First-principles data

With PBE+D3(BJ), we obtain for MgZnO2 (space group R-3m) (+1.2% biaxial strain in the (0001) plane) a theoretical lowest direct bandgap of 2.887 eV. As measured, MgZnO2 (alloy, P63mc) has a band gap of 4.5 eV (film).

Calculations on Cs4BaBr6 (space group R-3c) (+3.6% uniaxial strain along [11-20], other dimensions held) with r²SCAN yield a theoretical lowest direct bandgap of 4.814 eV.